Tl2LiAgBr2Cl2 (space group Pmm2) by PET-OMat-S (machine-learned potential) => frequency of the lowest Γ-point optical mode (negative values denote imaginary frequencies) -40.70 cm⁻¹
chalcopyrite AgGaS2 (space group I-42d), -0.8% biaxial strain in the (100) plane by DFT-PBEsol => m_e* 0.14 m_e
Au₃PdSn₆ (space group P3m1), (0001) plane strained biaxially by -1.6% by TASK (remark: doubtful: the average over energy may be far from the value at the Fermi level itself, and can even change the other way) => mean density of states in a window of roughly ±0.2 eV centred on E_F 0.374 states/eV per atom
CoNi4 (space group R-3m), +1.2% uniaxial strain along [0001] by DFT-PBEsol => mean density of states in a window of roughly ±0.2 eV centred on E_F 1.347 states/eV per atom, spin polarization P close to the Fermi level -75.34 %, highest spin magnetic moment among all atomic sites 1.670 μ_B, ΔE vs. the undeformed cell 1.676 meV atom⁻¹, longitudinal stress in uniaxial tension (+) or compression (−) 4.500 GPa
AlHfMo₃Nb₃ (space group R3) by MACE-MPA-0 (machine-learned potential) => formation energy -0.07 eV per atom
Ni₂Pd₉S (space group P4/mmm) by MACE-MPA-0 (machine-learned potential) => elastic constant C44 50.14 GPa, ν_H 0.373, longitudinal wave velocity of the polycrystalline aggregate 4.347 km/s, S-wave velocity of the polycrystalline material 1.959 km/s, Debye characteristic temperature from elastic data 269.1 K
Hg₂S₃Sn₂Te (space group R3m) by r²SCAN-L => theoretical VBM–CBM gap 0.26 eV
C₂H₈ClNOGe (space group P-1) by r²SCAN+D3(BJ) => crystal density 1.839 g cm⁻³, mean NN distance 1.314 Å, lattice constant a 5.759 Å, length of lattice vector b 6.469 Å, c-axis lattice parameter 8.869 Å, mean distance d_avg of the 2 nearest atoms from the Ge site 1.510 Å
BaSn (space group P6₃/mmc), constrained to the BaBi lattice by DFT-r2SCAN => theoretical VBM–CBM gap 0.00 eV
tetragonal O₃SrTi (space group I4/mcm), (001) plane strained biaxially by -3% by rigid-ion Morse (force field) (remark: doubtful) => atomic volume 11.7 Å³ per atom [measured: unstrained O3SrTi (I4/mcm): volume = 11.84 Å³/atom (diffraction)]
CdGeILa (space group R-3m) by r²SCAN+D3(BJ) => formation energy -1.10 eV per atom
Hg₃Pb₂Te₅ (space group I-4m2) by DFT-HSE06 => theoretical VBM–CBM gap 0.78 eV
InMnRh₂ (space group P4/mmm), (001) plane strained biaxially by -2% by SevenNet-0 (machine-learned potential) => atomic volume 15.5 Å³ per atom
AlTa₂V₃ (space group P4/mmm) by AM05 => formation energy -0.07 eV per atom
As₅Ga₇Sb₂ (space group R3m) by DFT-r2SCAN => formation energy -0.36 eV per atom
CsN₂Sb (space group Fd-3m), 1 GPa by LC-ωPBE => theoretical VBM–CBM gap 7.26 eV